{"compound": "monoclinic Al₂In₂SnO₈", "space_group": "No. 12", "method": "GGA-PBEsol", "S-wave velocity of the polycrystalline material [km/s]": 3.407, "θD^el [K]": 486.2}
{"compound": "monoclinic Cs₂KLa₃TeSe₅", "space_group": "No. 8", "method": "PET-MAD-S 1.6 (machine-learned potential)", "S-wave velocity of the polycrystalline material [km/s]": 2.041, "θD^el [K]": 203.9}
{"compound": "monoclinic KSnH", "space_group": "No. 11", "method": "PBEsol+SOC", "S-wave velocity of the polycrystalline material [km/s]": 1.710, "θD^el [K]": 189.3}
{"compound": "orthorhombic AgGeNO", "space_group": "No. 26", "method": "GGA-PBEsol", "S-wave velocity of the polycrystalline material [km/s]": 2.661, "θD^el [K]": 358.5}
{"compound": "triclinic Mg₂Au₄SeS₇", "space_group": "No. 1", "method": "GGA-PBEsol", "S-wave velocity of the polycrystalline material [km/s]": 1.995, "θD^el [K]": 248.5}
{"compound": "Mn2CuGe", "space_group": "P4/mmm", "method": "HSEsol", "remark": "doubtful: it relaxed to a cell whose proportions differ from the given one's by over 8%", "S-wave velocity of the polycrystalline material [km/s]": 2.695, "θD^el [K]": 364.6}
{"compound": "orthorhombic CsRbPb₂I₆", "space_group": "No. 31", "method": "r2SCAN meta-GGA", "S-wave velocity of the polycrystalline material [km/s]": 1.110, "θD^el [K]": 103.3}
{"compound": "Ba2SrCaO4", "space_group": "P2/m", "method": "GGA-PBEsol", "S-wave velocity of the polycrystalline material [km/s]": 2.937, "θD^el [K]": 372.6}
{"compound": "orthorhombic ZrRhPdAg", "space_group": "No. 47", "method": "GGA-PBEsol", "S-wave velocity of the polycrystalline material [km/s]": 2.846, "θD^el [K]": 376.5}
{"compound": "orthorhombic Ta₅Mo", "space_group": "No. 65", "method": "GGA-PBEsol", "S-wave velocity of the polycrystalline material [km/s]": 2.046, "θD^el [K]": 265.6}
{"compound": "Na2SiGeH6", "space_group": "Pm", "method": "GGA-PBEsol", "S-wave velocity of the polycrystalline material [km/s]": 2.224, "θD^el [K]": 314.4}
{"compound": "monoclinic Y₃Sc₂GaN₆", "space_group": "No. 12", "method": "GGA-PBEsol", "S-wave velocity of the polycrystalline material [km/s]": 4.381, "θD^el [K]": 622.9}
{"compound": "orthorhombic Hf₂SnGeO₈", "space_group": "No. 35", "method": "GGA-PBEsol", "S-wave velocity of the polycrystalline material [km/s]": 3.587, "θD^el [K]": 525.8}
{"compound": "monoclinic Rb₂Ag₂ThO₄", "space_group": "No. 12", "method": "GGA-PBEsol", "S-wave velocity of the polycrystalline material [km/s]": 1.703, "θD^el [K]": 213.0}
{"compound": "triclinic MgZn₃Ge₄As₈", "space_group": "No. 1", "method": "PET-OMat-S (machine-learned potential)", "S-wave velocity of the polycrystalline material [km/s]": 2.610, "θD^el [K]": 299.0}
{"compound": "tetragonal Y₁₀ZnIn", "space_group": "No. 139", "method": "SevenNet-0 (machine-learned potential)", "S-wave velocity of the polycrystalline material [km/s]": 1.065, "θD^el [K]": 115.8}
{"compound": "trigonal InSiCN", "space_group": "No. 156", "method": "DFT-LDA", "S-wave velocity of the polycrystalline material [km/s]": 4.267, "θD^el [K]": 612.9}
{"compound": "anticotunnite magnesium germanide", "method": "GGA-PBEsol", "S-wave velocity of the polycrystalline material [km/s]": 2.720, "θD^el [K]": 334.1, "observed": "Mg2Ge (Fm-3m): Debye temperature = 488 K (calorimetric, specific heat)"}
{"compound": "tetragonal EuTi₂Ir₂", "space_group": "No. 139", "method": "GGA-PBEsol", "S-wave velocity of the polycrystalline material [km/s]": 1.682, "θD^el [K]": 211.6}
{"compound": "rhombohedral BaSr₂Si₆", "space_group": "No. 148", "method": "PET-OMAD-S (machine-learned potential)", "S-wave velocity of the polycrystalline material [km/s]": 2.917, "θD^el [K]": 337.4}
{"compound": "monoclinic Ra₂Mg₄Se₅S", "space_group": "No. 5", "method": "PET-MAD-S 1.6 (machine-learned potential)", "S-wave velocity of the polycrystalline material [km/s]": 2.343, "θD^el [K]": 258.7}
{"compound": "tetragonal TaCo₃Zn₂", "space_group": "No. 123", "method": "GGA-PBEsol", "S-wave velocity of the polycrystalline material [km/s]": 2.666, "θD^el [K]": 386.4}
{"compound": "monoclinic Be₂Si₂PSb₃", "space_group": "No. 5", "method": "GGA-PBEsol", "S-wave velocity of the polycrystalline material [km/s]": 3.240, "θD^el [K]": 381.3}
{"compound": "AlGa3S4Te2", "space_group": "Cm", "method": "PET-OMAD-S (machine-learned potential)", "S-wave velocity of the polycrystalline material [km/s]": 2.172, "θD^el [K]": 244.2}
{"compound": "orthorhombic Cs₂RbKI₄", "space_group": "No. 65", "method": "HSE06 hybrid DFT", "S-wave velocity of the polycrystalline material [km/s]": 1.171, "θD^el [K]": 102.3}
{"compound": "Sn9Si", "space_group": "I-4", "method": "GGA-PBEsol", "S-wave velocity of the polycrystalline material [km/s]": 2.105, "θD^el [K]": 217.2}
{"compound": "MnNi2Al3", "space_group": "P4/mmm", "method": "GGA-PBEsol", "S-wave velocity of the polycrystalline material [km/s]": 3.710, "θD^el [K]": 537.9}
{"compound": "Fe2Ni3Pt", "space_group": "P4/mmm", "method": "r2SCAN meta-GGA", "S-wave velocity of the polycrystalline material [km/s]": 2.533, "θD^el [K]": 370.5}
{"compound": "triclinic Zn₂SnGePAs₃", "space_group": "No. 1", "method": "MACE-MPA-0 (machine-learned potential)", "S-wave velocity of the polycrystalline material [km/s]": 2.363, "θD^el [K]": 272.6}
{"compound": "orthorhombic Zn₄SSe₂Te", "space_group": "No. 38", "method": "GGA-PBEsol", "S-wave velocity of the polycrystalline material [km/s]": 2.319, "θD^el [K]": 271.7}
{"compound": "Ca3SnPb2Se6", "space_group": "C2/m", "method": "PET-MAD-S 1.6 (machine-learned potential)", "S-wave velocity of the polycrystalline material [km/s]": 2.290, "θD^el [K]": 250.6}
{"compound": "Zn2GeSiSbP3", "space_group": "P1", "method": "GGA-PBEsol", "S-wave velocity of the polycrystalline material [km/s]": 3.208, "θD^el [K]": 384.4}